{"formula": "Mo2Co", "sg": "I4/mcm", "xc": "GGA-PBEsol", "bulk modulus K [GPa]": 285}
{"formula": "SrPb3Ti4O12", "sg": "Amm2", "xc": "r²SCAN", "remark": "doubtful", "CBM effective mass [m_e]": 0.82}
{"formula": "Co4Ni", "sg": "Immm", "xc": "r²SCAN", "density of states within about 0.2 eV of the Fermi energy [states/eV per atom]": 0.875, "spin polarization near E_F [%]": -69.74, "maximum site-projected spin moment [μB]": 1.918}
{"formula": "VPO5", "sg": "P4/nmm", "xc": "LDA", "remark": "doubtful: it relaxed to a cell whose proportions differ from the given one's by over 8%", "CBM effective mass [m_e]": 1.76}
{"formula": "SiMnSe4", "sg": "C2/m", "case": "(100) plane strained biaxially by +1%, remaining dimensions unchanged", "xc": "HSE", "net magnetic moment μ [μ_B/atom]": 0.5}
{"formula": "ZrS", "sg": "P4/nmm", "case": "uniaxial strain ε = -1% along [100]", "measured": "unstrained ZrS (P4/nmm): volume 19.88 Å³/atom (diffraction)", "xc": "MACE-MPA-0 (machine-learned potential)", "average volume per atom [Å³/atom]": 18}
{"formula": "Pt2Pb5", "sg": "R-3m", "xc": "GGA-PBEsol", "bulk modulus K [GPa]": 70}
{"formula": "MnOs4Co2Pd", "sg": "I4/mmm", "xc": "MACE-MPA-0 (machine-learned potential)", "remark": "without LO-TO splitting", "highest optical phonon frequency at Γ [cm^-1]": 244}